DFT-PBEsol gives Ag3Ni2Zr (P6/mmm, no. 191) (on the lattice of ZrNi2Zn3) a magnetization M of 0.00 μB/atom.
Stillinger-Weber (force field) gives ordered Cd0.25Hg0.25Zn0.5S (R3m, no. 160) (-3% uniaxial strain along [11-20]) a lowest zone-centre optic mode frequency (negative when imaginary) of 46.67 cm^-1.
DFT-r2SCAN gives ordered Mg0.2Zn0.8S0.2Se0.8 (R3m, no. 160) (at 1.5 GPa) a low-frequency dielectric constant of 8.6.
DFT-HSE06 gives TaHfAlO6 (P4_2nm, no. 102) a calculated E_gap of 4.49 eV.
MACE-MPA-0 (machine-learned potential) gives ZnNi3 (P4/mmm, no. 123) (remark: without LO-TO splitting) a highest-frequency Γ mode without LO–TO splitting of 259 cm^-1.
optB88-vdW gives NbZrN2 (P4/mmm, no. 123) (remark: without LO-TO splitting) a highest-frequency Γ mode without LO–TO splitting of 489 cm^-1.
DFT-r2SCAN predicts that Mo3ReV4 (Fmmm, no. 69) has a calculated E_gap of 0.00 eV.
DFT-r2SCAN gives Cd2YSbO6 (R3, no. 146) a me* of 0.30 m_0.
DFT-PBEsol gives CuLaBaO4 (I4mm, no. 107) (+3% biaxial strain in the (001) plane) a volume of 14.1 A^3/atom.
PET-MAD-S 1.6 (machine-learned potential) gives ordered Ga0.5Al1.5AsBi (P3m1, no. 156) a single-crystal elastic constant C44 of 25.50 GPa, a Poisson's ratio (Voigt–Reuss–Hill average) of 0.265, a longitudinal sound speed in the polycrystalline material of 4.105 km s⁻¹, a speed of sound (shear waves, polycrystal) of 2.321 km s⁻¹ and a Debye temperature ΘD from the average sound velocity of 254.7 K.
SCAN0 predicts that CdN6 (C2, no. 5) has a calculated E_gap of 4.43 eV.
DFT-HSE06 gives Mg2CaSb2 (P-3m1, no. 164) (+1.5% uniaxial strain along [11-20]) a calculated E_gap of 1.19 eV.
DFT-r2SCAN gives Cd2BeSe3 (P3m1, no. 156) a me* of 0.14 m_0.
DFT-PBEsol gives SnPb3Se2Te2 (R3m, no. 160) a single-crystal elastic constant C33 of 70.66 GPa, a single-crystal elastic constant C44 of 47.48 GPa, a Poisson's ratio (Voigt–Reuss–Hill average) of 0.253, a longitudinal sound speed in the polycrystalline material of 3.339 km s⁻¹, a speed of sound (shear waves, polycrystal) of 1.920 km s⁻¹ and a Debye temperature ΘD from the average sound velocity of 203.7 K.
DFT-HSE06 predicts that ZnVBaF6 (P312, no. 149) has a crystal density of 4.231 g/cm³, a mean nearest-neighbour distance of 2.115 angstrom, a unit-cell parameter a of 5.479 angstrom, a c-axis length of 5.551 angstrom and an avg. NN distance at the Ba site (6 neighbors) of 2.615 angstrom.
DFT-r2SCAN predicts that GaTi4GeN2 (P-6m2, no. 187) has a DOS within ~0.2 eV of EF of 0.457 states/eV per atom.
DFT-PBEsol gives ordered PdGe0.4Si0.6 (P4/mmm, no. 123) (on the lattice of Ru5Ge2Si3) a phonon resistivity ρph perpendicular to c at room temperature of 10.82 uOhm cm, a phonon-limited resistivity along the c axis at room temperature of 16.05 uOhm cm, a λep of 0.452 and an electronic mean free path at room temperature of 8.367 nm.
DFT-PBEsol gives AlAgSiS4 (I-4, no. 82) (+1% biaxial strain in the (001) plane, other dimensions held) (remark: without LO-TO splitting) a highest-frequency Γ mode without LO–TO splitting of 513 cm^-1.
DFT-PBEsol predicts that VCsOBrCl3 (P1, no. 1) (+2% biaxial strain in the (100) plane) has an energy relative to the unstrained structure of 0.714 meV/atom and a mean in-plane stress σ∥ (positive = tensile) of 0.194 GPa.
MACE-MPA-0 (machine-learned potential) gives PbZr2Ba3O9 (P-3m1, no. 164) (-2.25% biaxial strain in the (0001) plane) a volume of 15.3 A^3/atom.
r²SCAN+D4 gives Na2Mg2PBi (P4mm) a me* of 0.17 m_0.
DFT-PBEsol gives SrO2 (Cmcm, no. 63) a volume of 17.1 A^3/atom. In experiments on SrO2 (I4/mmm), the volume is 13.76 Å³/atom (diffraction).
DFT-PBEsol gives Pd2RaBaO6 (P3m1, no. 156) a K0 of 68 GPa.
DFT-r2SCAN gives Ga2MnSO3 (P1, no. 1) (remark: not the ground state) a max. Γ phonon freq. (computed cell) of 689.8 cm^-1 and an E_mix (ref. MnGa2S4 and MnGa2O4, both I-4) of 7.545 meV/atom.
DFT-PBEsol predicts that PbSi3 (Fmm2, no. 42) has a Debye temperature ΘD from the average sound velocity of 279.4 K.
vdW-DF-cx predicts that PtWZr6 (I4/mmm, no. 139) (-0.8% uniaxial strain along [110]) has a calculated E_gap of 0.00 eV.
DFT-r2SCAN predicts that Ag3AuSn2 (P-3m1) (on the lattice of Pd3AuSn2) has a DOS within ~0.2 eV of EF of 0.322 states/eV per atom, a Drude ħω_p (rms average over x, y and z) of 7.185 eV, a Drude ħω_p (ab-plane component) of 7.054 eV, a Drude plasma energy ħω_p along the c axis of 7.441 eV, a ρ0λ averaged over transport directions of 10.21 10⁻¹⁶ Ω m² and a resistivity–mean free path product in the basal plane of 10.63 10⁻¹⁶ Ω m².
optB86b-vdW predicts that TiW3C4 (Cmmm, no. 65) has a calculated E_gap of 0.00 eV.
rSCAN gives ScSe (P-6m2, no. 187) a volume of 20.6 A^3/atom. In experiments on ScSe (Fm-3m), the volume is 20.09 Å³/atom (diffraction).
DFT-r2SCAN gives CuPtSb (F-43m) a λep of 1.313 and an electronic mean free path at room temperature of 3.314 nm.
SOGGA predicts that HgCu2SiSTe2Se (Cm, no. 8) (+2.4% shear strain between [001] and [010]) has an energy relative to the unstrained structure of 1.051 meV/atom and a shear stress τ of 0.595 GPa.
PET-MAD-S 1.6 (machine-learned potential) gives CsIF2 (P6_3/mmc, no. 194) (remark: without LO-TO splitting) a highest-frequency Γ mode without LO–TO splitting of 476 cm^-1.